First-principles data

r2SCAN predicts that monoclinic MnFe3PtNi3 (space group Cm, no. 8) (+2.4% shear strain between [010] and [001]) (remark: not the ground state) has a computed energy gap of 0.00 eV.

vdW-DF3-opt2 gives triclinic C6H2B2Cl2Te4 (space group P-1, no. 2) (at 2 GPa) a computed energy gap of 1.65 eV.

PBEsol predicts that trigonal Mg2GeO4 (space group P-3m1, no. 164) has a computed energy gap of 3.43 eV. In experiments on Mg2GeO4 (spinel, Fd-3m), the optical gap is 5.1 eV (film, spectroscopic ellipsometry).

SCAN predicts that rhombohedral ordered Cd0.75Zn0.25S (space group R-3m, no. 166) (at 12 GPa) has a computed energy gap of 0.47 eV.

PBEsol predicts that tetragonal MgPbP2 (space group I-42d, no. 122) (+2.4% uniaxial strain along [001]) has a computed energy gap of 0.37 eV.

HISS gives monoclinic Au8Zn2Al (space group C2/m, no. 12) (-3% biaxial strain in the (100) plane) a computed energy gap of 0.00 eV.

HSE06 predicts that orthorhombic Ta4IrCu3 (space group Pmmm, no. 47) has a computed energy gap of 0.00 eV.

PBEsol+DMFT predicts that tetragonal MnFe2Si (space group P4/mmm, no. 123) has a computed energy gap of 0.00 eV.

HSE06 gives orthorhombic NbPdSi (space group Pnma, no. 62) (+1.2% biaxial strain in the (010) plane) a computed energy gap of 0.00 eV.

HSE06 predicts that cubic SrScO3 (space group Pm-3m, no. 221) has a computed energy gap of 0.00 eV.

HSE06 predicts that orthorhombic SrRu2Ga5 (space group Immm, no. 71) (+3% shear strain between [010] and [100]) has a computed energy gap of 0.00 eV.

HSE06 gives AgAlTe2 (space group Pna21) a computed energy gap of 2.19 eV. As measured, AgAlTe2 (I-42d) has a band gap of 2.27 eV.

HSEsol predicts that tetragonal SrLa2Se2F4 (space group I4/mmm, no. 139) has a computed energy gap of 2.09 eV.

HSE06+D3(BJ) gives trigonal Cu3VO4 (space group P-3m1, no. 164) a computed energy gap of 2.21 eV. In experiments on Cu3VO4 (I-42m), the optical gap is 1.17 eV (roughly, at an unstated temperature, by diffuse reflectance, on a powder).

rev-vdW-DF2 gives Sn3Ge3Cl16 (space group P1) (+4.5% uniaxial strain along [100]) a computed energy gap of 1.50 eV.

r2SCAN predicts that orthorhombic Mg2Pt4B (space group Cmmm, no. 65) (at 6 GPa) has a computed energy gap of 0.00 eV.

DD-RSH-CAM predicts that orthorhombic Ba3ZrTi2O9 (space group Amm2, no. 38) (at 6 GPa) has a computed energy gap of 4.56 eV.

HSE06 gives orthorhombic BaSr2CaS4 (space group Cmmm, no. 65) (-1% biaxial strain in the (001) plane) a computed energy gap of 3.19 eV.

HSE06 gives CaSnC2O6 (space group R-3) (+1.5% biaxial strain in the (0001) plane) a computed energy gap of 4.90 eV.

HSE06 predicts that monoclinic Au2Te2Se (space group C2/m, no. 12) has a computed energy gap of 0.00 eV.

HSE03 gives tetragonal UPTe (space group I4/mmm, no. 139) a computed energy gap of 0.00 eV.

HISS gives triclinic C38H52N2O2 (space group P-1, no. 2) a computed energy gap of 2.96 eV.

PBEsol gives Y2Ni4In3 (space group P-3m1) (on the lattice of Y2Pd4In3) a computed energy gap of 0.00 eV.

vdW-DF-cx gives La2Te2S (space group R-3m) a computed energy gap of 1.07 eV.

HSE06 gives cubic CsRbCu2H4 (space group F-43m, no. 216) a computed energy gap of 3.56 eV.

evGW@r²SCAN gives monoclinic KTlO (space group C2/m, no. 12) (+0.8% uniaxial strain along [100]) a computed energy gap of 2.52 eV.

HSE06 gives CrB-type ScSi (space group Cmcm, no. 63) (+1% biaxial strain in the (100) plane) a computed energy gap of 0.00 eV. As measured, unstrained ScSi (Cmcm) has a band gap of 0 eV (metallic, no gap).

HSE06 predicts that monoclinic In3Al2PSb4 (space group C2, no. 5) (+3% biaxial strain in the (001) plane) has a computed energy gap of 0.72 eV.

rVV10 gives C4H5BrClN3 (space group P-1) a computed energy gap of 2.20 eV.

HSE06 gives orthorhombic NiSiS (space group Pca2_1, no. 29) a computed energy gap of 0.81 eV.

r2SCAN gives orthorhombic NaHg2GaS4 (space group Ama2, no. 40) a computed energy gap of 0.89 eV.

HSE06@PBE gives an ultrathin sheet of BiOI (+1.5% biaxial strain in its plane) a computed energy gap of 2.18 eV.